DFT results

AlInN2 (P3m1, no. 156), biaxially strained by -0.8% in the (0001) plane by PBEsol on HSE06 bands with spin–orbit coupling → 300 K electron mobility averaged over x, y and z 875.8 cm2/V·s, average electron mobility in the strained plane at 300 K 818.2 cm2/V·s, out-of-plane electron mobility at 300 K under in-plane strain 990.9 cm2/V·s, hole mobility at 300 K averaged over x, y and z 33.97 cm2/V·s, 300 K average hole mobility in the plane of the applied strain 43.67 cm2/V·s, hole mobility μh normal to the plane of strain at 300 K 14.56 cm2/V·s
B3 beryllium sulfide by DFT (PBEsol) → mean atomic volume 14.2 Å³ per atom
rock salt magnesium oxide, biaxially strained by +1.2% in the (001) plane by GW (G0W0@PBE) → computed minimum direct band gap 6.939 eV [lab value: unstrained MgO (Fm-3m): band gap 7.83 eV]
GaAl2P3 (P3m1) by PW91 → mean atomic volume 21.2 Å³ per atom
L12 PdAu3 (Pm-3m) by DFT (PBEsol) → density 17.72 g/cc, mean NN distance 2.848 Å, lattice parameter a 4.028 Å, average bond length from Pd to its 12 closest atoms 2.848 Å, average bond length from Au to its 12 closest atoms 2.848 Å
CdSe2Zn (P-4m2, no. 115), uniaxial strain ε = -2% along [001] by PET-OMAD-S (machine-learned potential) → total energy per atom referenced to zero strain 1.103 meV per atom, uniaxial stress (+ tensile, − compressive) -0.686 GPa
CaCd2P2 (C2/m, no. 12) by PET-OMAD-S (machine-learned potential) → bulk modulus 61 GPa
β-strontium disilicide by PW91 → density of states within about 0.2 eV of the Fermi energy 0.277 states/eV per atom
rhombohedral aluminum fluoride by PET-OMAD-S (machine-learned potential) (remark: without LO-TO splitting) → maximum zone-center phonon frequency (no LO-TO splitting) 686 cm⁻¹
CoCuMoNi (I-4m2, no. 119) by PET-OMat-S (machine-learned potential) (remark: without LO-TO splitting) → maximum zone-center phonon frequency (no LO-TO splitting) 259 cm⁻¹
YSeH (P-6m2), +1.6% uniaxial strain along [11-20] by AM05 → computed minimum direct band gap 1.648 eV
cubic aluminum phosphide, P = 3 GPa by DFT (PBEsol) → lattice parameter a 5.409 Å, density 2.433 g/cc, mean NN distance 2.342 Å, shortest Al–neighbor distance in the first coordination shell 2.342 Å, longest Al bond length in the first coordination shell 2.342 Å, volume change -3.177 % [lab value: AlP (cubic, F-43m) at ambient pressure: density 2.4 g/cm³ (300 K); AlP (zincblende, F-43m) at ambient pressure: a = 5.462 Å (300 K)]
CaPd2As2 (I4/mmm) by DFT (PBEsol) → bulk modulus 101 GPa
cubic aluminum antimonide, uniaxial strain ε = +1.5% along [001] by DFT (PBE) → total energy per atom referenced to zero strain 1.214 meV per atom, uniaxial stress (+ tensile, − compressive) 0.863 GPa
Pd3Rh (Pm-3m, no. 221) by r2SCAN+rVV10 → mean atomic volume 14.5 Å³ per atom
Cu2NiRu (I4/mmm, no. 139) by PW91 → magnetization M 0.45 Bohr magnetons per atom
w-boron nitride (P6_3mc, no. 186) by DFT (PBEsol) → aggregate shear-wave velocity VS 10.54 km/s, Debye temperature from elastic constants 1904 K [lab value: transverse speed of sound 11450 m/s, or 11.45 km/s (wurtzite, orientational average, inelastic X-ray scattering), Debye temperature 1400 K (wurtzite, 300 K)]
STeZn2 (P-4m2, no. 115), biaxially strained by -1.5% in the (001) plane by DFT-LDA → computed minimum direct band gap 0.822 eV
HgNa2O2 (I4/mmm, no. 139) by DFT (PBEsol) → mean atomic volume 15.4 Å³ per atom [lab value: volume 15.58 Å³/atom (diffraction)]
GaAlN2 (R-3m) by DFT (PBEsol) → lattice parameter a 2.924 Å, c lattice constant 28.68 Å, density 5.852 g/cc, mean NN distance 2.058 Å
NaCl-type lithium hydride, P = 10 GPa by DFT (PBEsol) → bulk modulus 69 GPa [lab value: LiH (Fm-3m) at ambient pressure: bulk modulus 31.3 GPa (single crystal, 298 K, natural Li isotopes, adiabatic)]
GeHf2 (I4/mcm, no. 140), biaxially strained by -0.75% in the (001) plane by DFT (PBEsol) → computed Eg 0.00 eV [lab value: unstrained GeHf2 (I4/mcm): band gap 0 eV (metallic, no gap)]
rutile iridium oxide by PBE+SOC → density of states within about 0.2 eV of the Fermi energy 0.459 states/eV per atom
rock salt calcium selenide, biaxially strained by +1.2% in the (001) plane by HSE06 hybrid DFT → computed minimum direct band gap 4.083 eV [lab value: unstrained CaSe (NaCl type, Fm-3m): smallest direct gap 4.9 eV (single crystal, 2 K, direct gap at X point)]